- BiSc5Se4 in Immm, #71: SevenNet-0 (machine-learned potential) ΔH_f -1.45 eV atom⁻¹
- Ag3F3O3S in R3, #146: SevenNet-0 (machine-learned potential) ΔH_f -0.94 eV atom⁻¹
- Ag4SbSn in P4mm, #99: GGA-PBEsol ΔH_f 0.00 eV atom⁻¹
- ScPt6Bi in P4/mmm: BEEF-vdW ΔH_f -0.53 eV atom⁻¹
- D022 vanadium trialuminide: MACE-MPA-0 (machine-learned potential) ΔH_f -0.27 eV atom⁻¹; vs lab value: formation enthalpy -111 kJ/mol, or -0.288 eV per atom (at 298 K, by calorimetry)
- CdCu3MgSn in P6_3mc, #186: GGA-PBEsol ΔH_f -0.07 eV atom⁻¹
- Ga2Pd2U in I4/mmm, #139: GGA-PBEsol ΔH_f -0.34 eV atom⁻¹
- Al3Co2PdZr3 in P-62m, #189: GGA-PBEsol ΔH_f -0.66 eV atom⁻¹
- PtSe6SnTi in P3m1, #156: rSCAN (remark: doubtful: it includes the strain energy of another functional's geometry) ΔH_f -0.70 eV atom⁻¹
- Cr2Cu4Al5In3 in C2: PET-OMat-S (machine-learned potential) ΔH_f 0.08 eV atom⁻¹
- AgCs3K2Sb2 in R-3m, #166: r²SCAN ΔH_f -0.55 eV atom⁻¹
- CdH6Si in R-3, #148: GGA-PBEsol ΔH_f 0.19 eV atom⁻¹
- Ge6TiZr2 in C222, #21: r²SCAN+SOC ΔH_f -0.46 eV atom⁻¹
- Hg2Te3Zn in P-3m1, #164: PBEsol+D3(BJ) ΔH_f -0.08 eV atom⁻¹
- MgN2Zr in P3m1, #156: HSE ΔH_f -1.39 eV atom⁻¹
- Co5Si6 in Immm, #71: GGA-PBEsol ΔH_f -0.52 eV atom⁻¹